Calculated properties

Calculations on ZnCdGaIn3O8 (space group R3m) with PBEsol yield a volume of 13 Å³/atom.
With PET-OMAD-S (machine-learned potential), we obtain for Sn6S5Se (space group Amm2) (at 2 GPa) a volume of 22 Å³/atom.
With LDA, we obtain for SbB2As3 (space group P-6m2) (+2% biaxial strain in the (0001) plane) a volume of 22 Å³/atom.
With r2SCAN, we obtain for wurtzite BeO (space group P63mc) (+1% biaxial strain in the (0001) plane) a volume of 7 Å³/atom. As measured, unstrained BeO (P63mc) has a volume of 6.90 Å³/atom (diffraction).
Calculations on CoFeNi2 (space group P4mm) (+2% uniaxial strain along [001]) with MACE-MPA-0 (machine-learned potential) yield a volume of 11 Å³/atom.
Calculations on AlBiO4 (space group P3221) with PBEsol yield a volume of 15 Å³/atom.
Calculations on ordered Cd0.5Zn0.5O (space group R3m) (-1% biaxial strain in the (0001) plane) with PBE yield a volume of 14 Å³/atom.
With PBE, we obtain for NaBiO2 (space group R-3m) a volume of 16 Å³/atom. In the lab, NaBiO2 (C2/c) shows a volume of 15.60 Å³/atom (diffraction).